Calculated properties

[DFT (r2SCAN)] RbKMn2P2 (P4mm, tetragonal): formation energy = -0.7 eV/atom
[DFT (PBE)] L21 Ru2HfSn: formation energy = -0.6 eV/atom
[r2SCAN+rVV10] Mo5O14Cl2 (Pc, monoclinic): formation energy = -2.0 eV/atom
[r2SCAN+U] Co3Se4O10Cl2 (C2/m, monoclinic): formation energy = -1.0 eV/atom
[DFT (r2SCAN)] ThNi2B2 (C2/c, monoclinic): density = 9.59 g/cm³, energy above competing phases = 28 meV/atom, cohesive energy = 6.05 eV/atom, states at Fermi level = 0.52 per eV per atom
[PBEsol+U+V (U and V by linear response)] CoS2O7 (C2): largest moment of an atom by PBEsol+U+V = 2.65 μB
[DFT (r2SCAN)] BaMnS4 (I-42d, tetragonal): volume = 27 Å³/atom
[DFT (r2SCAN)] KMoF4 (C2, monoclinic): largest atomic moment = 1.18 μB, magnetisation = 0.00 T, lead of parallel spins over the best other order = -179 meV per magnetic atom
[DFT (PBE)] cristobalite-type AlPO4 (I-4, tetragonal): volume = 16 Å³/atom; vs experiment: AlPO4 (P3221): volume = 12.88 Å³/atom (298 K, diffraction)
[an optimally tuned hybrid with spin-orbit coupling] Cs2SrI2Cl2 (I4/mmm): theoretical band gap = 6.9 eV
[DFT (r2SCAN)] Ta3Ni6Ga2 (R-3m), no spin: density = 12.03 g/cm³, cohesive energy = 5.51 eV/atom, states at Fermi level = 0.619 per eV per atom
[DFT (r2SCAN)] ZrNb4O8 (P6_3/mmc, hexagonal): formation energy = -2.8 eV/atom
[HSE06+D3] Fe2O3 (C2/c, monoclinic): theoretical band gap = 3.3 eV; vs experiment: Fe2O3 (α, R-3c): band gap = 2.2 eV (pure)
[DFT (r2SCAN)] Hf2Si2PSe (P4/nmm, tetragonal): density = 8.04 g/cm³, energy above competing phases = 64 meV/atom, cohesive energy = 5.63 eV/atom, states at Fermi level = 0.23 per eV per atom
[hybrid DFT (HSE06)] NaBiO2 (Fdd2): theoretical band gap = 2.5 eV
[r2SCAN+rVV10] Ti2N2BrF (P-1, triclinic): bulk modulus = 47 GPa
[r2SCAN+U] MgV4O5 (R3m, rhombohedral): formation energy = -2.3 eV/atom
[r2SCAN+rVV10] Na2IrO3 (C2/m) (remark: the magnetic order is undecided): net magnetic moment = 0.0 μB/atom
[DFT (r2SCAN)] NaCl3 (Cmcm, orthorhombic): net magnetic moment = 0.0 μB/atom
[r2SCANh] SrCdBiH (R-3m, rhombohedral): theoretical band gap = 0.9 eV
[DFT (r2SCAN)] TcMn6Ir6 (Pmmm, orthorhombic): formation energy = -0.4 eV/atom
[r2SCAN+rVV10] LiCaN (Pnma, orthorhombic): density = 2.41 g/cm³, energy above competing phases = -41 meV/atom, cohesive energy = 3.69 eV/atom
[DFT (PBE)] Sr3VO4F (I4/mcm): volume = 15 Å³/atom
[DFT (r2SCAN)] Ca13Pt2Cd2 (Immm): volume = 34 Å³/atom